Computed values

[DFT-HSE06] orthorhombic CsMgAgS₂ in Cmme: lowest optical phonon at the zone centre (negative if imaginary) = 26.30 cm⁻¹
[DFT-PBEsol] monoclinic Be₂Zn₃Se₃TeS in Cm: energy of formation = -0.7 eV/atom
[DFT-r2SCAN] LiZnPO4 in I-4, +0.5% uniaxial strain along [100]: lattice constant c = 7.389 Å, density = 3.361 g/cm³, mean distance to the nearest neighbour = 1.666 Å, shortest distance from Li to its first shell of neighbours = 1.988 Å, longest distance from Li to its first shell of neighbours = 1.990 Å, mean transverse strain = -0.166 %
[DFT-PBEsol] rhombohedral CdB₂TiO₆ in R-3: elastic constant C13 = 98.35 GPa, elastic constant C33 = 158.9 GPa, elastic constant C44 = 47.91 GPa, Poisson's ratio (Hill average) = 0.308, longitudinal speed of sound in a polycrystal = 7.197 km/s, transverse speed of sound in a polycrystal = 3.788 km/s
[DFT (LDA)] trigonal Al₃As₂Sb in P3m1: volume = 24 Å³/atom
[DFT-HSE06] orthorhombic ordered CsAuZn₀.₅Hg₀.₅Te₂ in C222: calculated band gap = 1.7 eV
[rSCAN] cubic Mg₃Al in Pm-3m: density of states within about 0.2 eV of the Fermi level = 0.383 states/eV per atom
[vdW-DF2] tetragonal TaRh₂Zn in P4/mmm (remark: without LO-TO splitting): top optical phonon = 165 cm-1
[PET-OMAD-S (machine-learned potential)] monoclinic Sr₂MgAlIn₂ in Cm, uniaxial [010] strain of +2.25%: lowest optical phonon at the zone centre (negative if imaginary) = 73.16 cm⁻¹
[DFT (LDA)] rhombohedral RbTlO in R3m: energy of formation = -1.0 eV/atom
[TASK] CsLaTeSe in R3m: mean electron mass = 0.91 m_e
[DFT (LDA)] stannite Cu₂HgSnSe₄: volume = 24 Å³/atom; vs experiment: volume 24.25 Å³/atom (diffraction)
[DFT-PBEsol] RbAg2YCl6 in R-3: bulk modulus = 15 GPa
[DFT-PBEsol] orthorhombic Sr₂Mg₂HfScPd₄ in C222: elastic Debye temperature = 224.8 K
[r2SCAN+rVV10] trigonal Ge₃S₂Se₃Te in P3m1, lattice fixed to that of Hf₃S₂Se₃Te: density of states within about 0.2 eV of the Fermi level = 0.227 states/eV per atom
[DFT-r2SCAN] tetragonal Ti₂ZnGa in I4/mmm: density = 6.268 g/cm³, mean distance to the nearest neighbour = 2.766 Å, lattice constant a = 4.000 Å, lattice constant c = 7.643 Å, mean distance from the Ga site to its 12 nearest neighbours = 2.787 Å
[DFT-HSE06] tetragonal CaNi₂As₂ in I4/mmm, lattice fixed to that of CaRu₂As₂: calculated band gap = 0.0 eV; vs experiment: unstrained CaNi2As2 (I4/mmm): band gap 0 eV (a metal, no gap)
[DFT-HSE06] rhombohedral ordered Ge₀.₄Sn₀.₆ in R3m, (0001) biaxial strain, ε = +4.5%: energy relative to the unstrained cell = 40.14 meV/atom, mean in-plane stress, positive in tension = 4.254 GPa
[DFT (LDA)] AgHgPSe4 in Pc: calculated band gap = 0.7 eV
[PET-OMat-S (machine-learned potential)] defect chalcopyrite CdGa₂Te₄ in I-4: energy of formation = -0.4 eV/atom
[DFT-HSE06] monoclinic Ba₄AsSe₂F in P2/m (remark: without LO-TO splitting): top optical phonon = 159 cm-1
[MACE-MPA-0 (machine-learned potential)] orthorhombic NbIr in Cmcm: energy of formation = -0.5 eV/atom
[DFT-HSE06] orthorhombic BaCdSn in Cmcm: calculated band gap = 0.0 eV
[DFT-r2SCAN] cubic Be₄SeO₃ in P-43m (remark: doubtful): hole mass (harmonic mean over directions) = 0.752 m_e